{"compound": "PtIrGeSi3", "space_group": "Cm", "method": "r2SCAN+rVV10", "density of states within about 0.4 eV of the Fermi level [states/eV per atom]": 0.205}
{"compound": "HfPdCuGa", "space_group": "F-43m", "system": "(110) surface, 6.6 Å film", "method": "DFT (PBEsol)", "work function [eV]": 4.30}
{"compound": "Sn2O3 (ditin trioxide)", "space_group": "R-3", "method": "optB86b-vdW", "calculated band gap [eV]": 2.44}
{"compound": "YZrGe", "system": "(100) film, about 8 Å thick (on the ordered crystal's own axes)", "method": "HISS", "calculated band gap [eV]": 0.00}
{"compound": "Sc4CuTe", "space_group": "P21/m", "method": "HSE12s", "density of states within about 0.4 eV of the Fermi level [states/eV per atom]": 0.709}
{"compound": "Np4AsP3", "space_group": "Im-3m", "method": "DFT (PBEsol)", "net magnetic moment [μB/atom]": 1.91}
{"compound": "Ag4SbSe4", "space_group": "C2/m", "method": "r2SCAN meta-GGA", "remark": "doubtful", "density of states within about 0.2 eV of the Fermi level [states/eV per atom]": 0.268}
{"compound": "Cd3SnSe4", "space_group": "I-42m", "method": "PET-OMat-S (machine-learned potential)", "lowest optical phonon at the zone centre (negative if imaginary) [cm⁻¹]": 34.40}
{"compound": "W3Mo2Ni", "space_group": "Amm2", "system": "(110) surface plane, 7.8 Å film", "method": "r2SCAN meta-GGA", "density of states within about 0.2 eV of the Fermi level [states/eV per atom]": 0.885}
{"compound": "Cd3Zn2S2Se3", "space_group": "R3m", "system": "(11-20) surface plane, 6.1 Å film", "method": "r2SCAN meta-GGA", "ionization energy [eV]": 6.01}
{"compound": "NbRh4Al5", "space_group": "P4/mmm", "system": "(110) surface plane, 6.3 Å film", "method": "HSE06 hybrid DFT", "remark": "doubtful: it includes the strain energy of another functional's geometry", "surface energy [J/m2]": 2.12}
{"compound": "ZrTa2C3", "space_group": "C2/c", "method": "TM", "remark": "doubtful: it includes the strain energy of another functional's geometry", "formation energy [eV/atom]": -0.82}
{"compound": "HfMn4Ga", "space_group": "F-43m", "system": "lithium atom occupying a gallium lattice site, 1 in 4", "method": "PBEsol+DMFT", "remark": "doubtful: the result may owe much to the strain of another method's geometry", "largest lasting moment of a d shell in the paramagnet [μB]": 2.157, "largest instantaneous moment of a d shell [μB]": 2.849}
{"compound": "CaY2As2", "space_group": "P4/mbm", "system": "(100) surface plane, 3.9 Å film", "method": "optB88-vdW", "density of states within about 0.2 eV of the Fermi level [states/eV per atom]": 1.466}
{"compound": "MgNiO2", "space_group": "Pmmm", "system": "Fe substituting for Ni, 1 in 8", "method": "DFT (PBEsol)", "substitution energy [eV]": -0.18}
{"compound": "Sr3ZrFe2O9", "space_group": "P-3m1", "system": "neutral vacancy on the strontium sublattice (site 1 of 2), 45-atom cell, from the pure elements", "method": "BEEF-vdW", "remark": "doubtful: it includes the strain energy of another functional's geometry", "formation energy [eV]": 7.30}
{"compound": "MgZrN2", "space_group": "I41/amd", "system": "(110) surface plane, 11.0 Å film", "method": "HSE06 hybrid DFT", "electron affinity [eV]": 2.49}
{"compound": "D019 MoIr3", "method": "r2SCAN meta-GGA", "volume [Å³/atom]": 14.5, "lab value": "volume = 14.29 Å³/atom (diffraction)"}
{"compound": "InPbClI2", "space_group": "Cmcm", "system": "sheet, 1 layer", "method": "SOGGA", "hole mass (harmonic mean over directions) [m_e]": 0.662}
{"compound": "VWPt6", "space_group": "P-6m2", "system": "neutral vanadium-on-platinum antisite (site 1 of 2), 24-atom cell", "method": "DFT (PBEsol)", "density of states within about 0.4 eV of the Fermi level [states/eV per atom]": 0.876}
{"compound": "HfZr2S6", "space_group": "R-3", "method": "N12-SX", "calculated smallest direct gap [eV]": 2.407}
{"compound": "Hf6MoAl", "space_group": "I4/mmm", "system": "(100) surface plane, 6.8 Å film", "method": "HSEsol", "work function [eV]": 4.17}
{"compound": "Ru2CoNi", "space_group": "P-6m2", "system": "(11-20) surface plane, 6.5 Å film", "method": "r2SCAN meta-GGA", "density of states within about 0.2 eV of the Fermi level [states/eV per atom]": 1.161, "spin polarisation near the Fermi level [%]": -11.16, "largest spin moment on one atom [μB]": 1.979}
{"compound": "ThCu2P2", "space_group": "P-3m1", "system": "(11-20) surface plane, 5.9 Å film", "method": "HSE06 hybrid DFT", "ionization energy [eV]": 4.02}
{"compound": "TaMn4Rh", "space_group": "F-43m", "system": "Cr substituting for Mn, 1 in 16", "method": "r2SCAN meta-GGA", "lattice constant a [Å]": 6.642, "mean distance from the doped site to its 6 nearest neighbours [Å]": 2.344, "change in volume per atom [%]": 0.318}
{"compound": "NbTi5Si6", "space_group": "Immm", "system": "arsenic atom occupying a silicon lattice site (site 1 of 3), 1 in 12", "method": "HSE12", "density of states within about 0.4 eV of the Fermi level [states/eV per atom]": 0.348}
{"compound": "Co2NiCu5", "space_group": "Pmm2", "system": "neutral vacancy on the nickel sublattice, 32-atom cell, from the pure elements", "method": "MACE-MPA-0 (machine-learned potential)", "formation energy [eV]": 1.04}
{"compound": "CaIrGaAl", "space_group": "R3m", "system": "(11-20) surface plane, 8.5 Å film", "method": "HSE06 hybrid DFT", "density of states within about 0.2 eV of the Fermi level [states/eV per atom]": 0.559}
{"compound": "MgLaSn", "space_group": "P4/nmm", "method": "optB88-vdW", "volume [Å³/atom]": 28.6}
{"compound": "Zn4Al", "space_group": "R-3m", "system": "(0001) surface plane, 10.9 Å film", "method": "HSEsol", "calculated band gap [eV]": 0.00}
{"compound": "HgAs2", "space_group": "P-3m1", "system": "(10-11) surface, 13.9 Å film", "method": "sX-LDA", "calculated band gap [eV]": 0.00}
{"compound": "Ba2ZnGa4Si3", "space_group": "P-4m2", "method": "r2SCAN meta-GGA", "density of states within about 0.4 eV of the Fermi level [states/eV per atom]": 0.261}